First-principles data

PdTiSi (F-43m) was studied in DFT (LDA), where its computed energy band gap equals 0.87 eV. Within DFT (LDA), C54 titanium digermanide (Fddd) (ε = -1.5% along [001], all other strain components zero) is found to have a computed energy band gap of 0.00 eV. Measurements on unstrained TiGe2 (Fddd) find a band gap of 0 eV (metallic, no gap). InRbCs2F6 (Fm-3m) was studied in DD-RSH-CAM, where its computed energy band gap equals 11.50 eV. Within hybrid DFT (HSE06), molybdenum mononitride (P63/mmc) ((11-20) in-plane biaxial strain of +2.4%, no out-of-plane cell relaxation) is found to have a computed energy band gap of 0.00 eV. As measured, unstrained MoN (P63mc) has a band gap of 0 eV (a metal, no gap). Within DFT (LDA), Li2Al2Se3Te (C2) is found to have a computed energy band gap of 2.48 eV. Hg5S3SeTe (R3m) was studied in MS-PBEl, where its computed energy band gap equals 0.00 eV. Ga5P4Sb (R3m) (at 3 GPa) was studied in SCAN (remark: doubtful: the gap is so narrow that the bands may be crossed or inverted), where its computed energy band gap equals 0.11 eV. NiMo3 (Cmmm) was studied in DFT (r2SCAN), where its computed energy band gap equals 0.00 eV. CuZrTi (I4mm) was studied in DFT-PBEsol, where its computed energy band gap equals 0.00 eV. Zn3Be2SSe4 (R3m) was studied in M06-SX, where its computed energy band gap equals 3.26 eV. Within RS-DDH, La2Zr2O7 (C2/m) is found to have a computed energy band gap of 6.44 eV. ZnHf4C2S (P-6m2) (at the lattice parameters of Hf4ZnN2S) was studied in DFT (r2SCAN), where its computed energy band gap equals 0.00 eV. Ga4PAs2Sb (P-42m) was studied in hybrid DFT (HSE06), where its computed energy band gap equals 0.92 eV. Within DD-PBE0, BaMoO4 (Cmcm) (on the lattice of SrMoO4) is found to have a computed energy band gap of 6.38 eV. When unstrained BaMoO4 (scheelite, I41/a) is measured, the optical gap is 4.47 eV (powder, ball-milled 30 min at 850 rpm, crystallite size 27 nm, UV-Vis absorption). Within r²SCAN+D3(BJ), Si3GeS4Se4 (P1) is found to have a computed energy band gap of 2.40 eV. In4Cs4PoTe3 (I4mm) was studied in vdW-DF-C09 (remark: doubtful: the gap is so narrow that the bands may be crossed or inverted), where its computed energy band gap equals 0.02 eV.